DFT results

Formula & Symmetry & Theory & Result & experiment \\
\hline
B2 TiCo & Pm-3m & optB88-vdW & unit-cell parameter a 2.970 angstrom & a = 2.986 Å (powder, X-ray diffraction) \\
rutile NiF2 & - & vdW-DF-cx & unit-cell parameter a 4.651 angstrom; unit cell dimension c 3.065 angstrom & a = 4.651, c = 3.084 Å (diffraction) \\